DFT-LDA run on SnS, 2D form, in-plane εxx = εyy = -1.5% finished: calculated lowest direct bandgap = 1.094 eV
r2SCAN meta-GGA run on Al₂O₃ in Pna2₁, #33, +1.2% (010) biaxial strain finished: unit-cell parameter a = 4.892 Å, lattice parameter b = 8.231 Å, c = 9.039 Å, calculated density = 3.722 g/cm^3, nearest-neighbor distance averaged over all atoms = 1.802 Å, d_min(Al–first shell) = 1.749 Å [measured: Al2O3 (Pna21): a = 4.834, b = 8.31, c = 8.935 Å (diffraction, on the paper's own axes); unstrained Al2O3 (κ, Pna21): density 3.72 g/cm³]
r2SCAN meta-GGA run on MgZn₄O₅ in R3̄m, #166, -1.5% (0001) biaxial strain finished: lattice strain perpendicular to the (0001) planes = 1.110 %
PBE+D3(BJ) run on ScGaS₃ in P3m1, #156, at 1.5 GPa finished: lowest zone-centre optic mode frequency (negative when imaginary) = 55.02 cm-1, ⟨ε∞⟩ = 7.284, polarization-averaged long-wavelength refractive index = 2.699
rSCAN run on NaFeSn₂O₆ in C2/c, #15, ferromagnetic configuration finished: net spin moment = 0.5 μB per atom
r2SCAN meta-GGA run on HfVSi2 in Cmmm finished: density of states at the Fermi level = 0.494 states/eV per atom, mean carrier speed at the Fermi energy = 4.248 10⁵ m/s
GGA-PBEsol run on FePb₂TaO₆ in Pmna, #53 (remark: not the ground state) finished: formation energy from the elements = -1.8 eV/atom
DFT-LDA run on InCl, 2D form finished: calculated band gap = 2.6 eV
GGA-PBEsol run on WSi₃O₈ in C2, #5 finished: d_min(W–first shell) = 1.867 Å, longest W bond length in the first coordination shell = 1.874 Å
GGA-PBEsol run on PtNiCu in P3m1, #156 finished: density of states within about 0.2 eV of the Fermi energy = 1.183 states/eV per atom, mean carrier speed at the Fermi energy = 3.137 10⁵ m/s, spin polarization ratio near the Fermi energy = -61.92 %, largest local spin magnetic moment μ_spin = 0.544 Bohr magnetons
r2SCAN meta-GGA run on AlIn₃N₄ in P4̄3m, #215 (remark: doubtful) finished: directionally averaged hole effective mass (harmonic mean) = 1.436 m_e
GGA-PBEsol run on PtNi3Ga4 in R3, +0.5% biaxial strain in the (0001) plane finished: density of states within about 0.2 eV of the Fermi energy = 0.328 states/eV per atom
PET-OMAD-S (machine-learned potential) run on Rb₂PtCl₄ in P4/mmm, #123 finished: elastic modulus C44 = 7.64 GPa, Hill-averaged Poisson ratio = 0.247, speed of sound (longitudinal, polycrystalline) = 2.414 km/s, polycrystalline shear wave velocity = 1.399 km/s, Debye temperature from elastic constants = 146.2 K
revPBE run on GeCSi₂O₈ in C2, #5 finished: CBM effective mass = 0.70 m_e
GGA-PBE run on SeICl in R3̄, #148 finished: calculated band gap = 1.1 eV
r2SCAN+D3(BJ) run on Be₄I₅Br₃ in P1, #1, (001)-plane biaxial strain: -1.5%, cell clamped out of plane finished: nearest-neighbor distance averaged over all atoms = 2.283 Å, d_min(Br–first shell) = 2.189 Å, longest Br bond length in the first coordination shell = 2.193 Å
B3LYP run on GeS₂ in P4₂/nmc, #137 finished: calculated lowest direct bandgap = 2.687 eV
PET-OMAD-S (machine-learned potential) run on Si₄GeSn₃ in Cmm2, #35 (remark: without LO-TO splitting) finished: maximum zone-center phonon frequency (no LO-TO splitting) = 430 cm-1
PET-OMAD-S (machine-learned potential) run on Al3PAs2 in P3m1 finished: lowest zone-centre optic mode frequency (negative when imaginary) = 61.39 cm-1
rev-vdW-DF2 run on CdSiS2 in P-6m2 finished: formation energy from the elements = -0.2 eV/atom
r2SCAN meta-GGA run on δ-WN in P-6m2, +1.2% biaxial strain in the (0001) plane finished: volume per atom = 10 Å3/atom [measured: unstrained WN (P-6m2): volume 10.23 Å³/atom (diffraction)]
rigid-ion Morse (force field) run on GeSi3O8 in Immm, +2.25% shear strain between [010] and [100] finished: E_strain = 2.387 meV/atom, shear stress τ = 3.957 GPa
GGA-PBEsol run on ScCo₆Ge₆ in P6/mmm, #191 finished: formation energy from the elements = -0.3 eV/atom
GGA-PBE run on Na₂AgCuO₄ in Amm2, #38 finished: longest Na bond length in the first coordination shell = 2.610 Å
GGA-PBEsol run on KC in Immm, #71 finished: polycrystalline shear wave velocity = 2.124 km/s, Debye temperature from elastic constants = 242.4 K
MACE-MPA-0 (machine-learned potential) run on Cd2ReC2 in Imm2 finished: lowest zone-centre optic mode frequency (negative when imaginary) = -184.7 cm-1
GGA-PBE run on Li7Er2V3 in P2/m finished: unit-cell parameter a = 5.657 Å, lattice parameter b = 4.476 Å, c = 9.385 Å, lattice angle β of the conventional cell = 90.50 °
BLYP run on Ca₂CrNiO₆ in P4/mmm, #123 finished: calculated band gap = 0.0 eV
PBE+D3(BJ) run on CdSnO2 in P4mm (remark: doubtful) finished: unit-cell parameter a = 3.975 Å, d_min(Sn–first shell) = 2.220 Å, longest Sn bond length in the first coordination shell = 2.220 Å
CHGNet 0.3.0 (machine-learned potential) run on rock-salt SnSe in Fm-3m finished: Voigt–Reuss–Hill shear modulus = 2.74 GPa, Young's modulus (Voigt–Reuss–Hill average) = 8.06 GPa, elastic modulus C11 = 53.16 GPa, elastic modulus C12 = 42.87 GPa, elastic modulus C44 = 1.75 GPa, Hill-averaged Poisson ratio = 0.471 [measured: SnSe (α, Pnma): shear modulus 16 GPa, Young's modulus 39 GPa, Poisson's ratio 0.22]
r2SCAN meta-GGA run on BaSb2 in Pa-3 (remark: doubtful: it includes the strain energy of another functional's geometry) finished: ΔE (vs. P21/m phase) = 497.8 meV/atom
GGA-PBE run on Na₄BaS₂Br₂ in P4/mmm, #123, using the Na₄BaS₂I₂ cell parameters finished: calculated lowest direct bandgap = 2.064 eV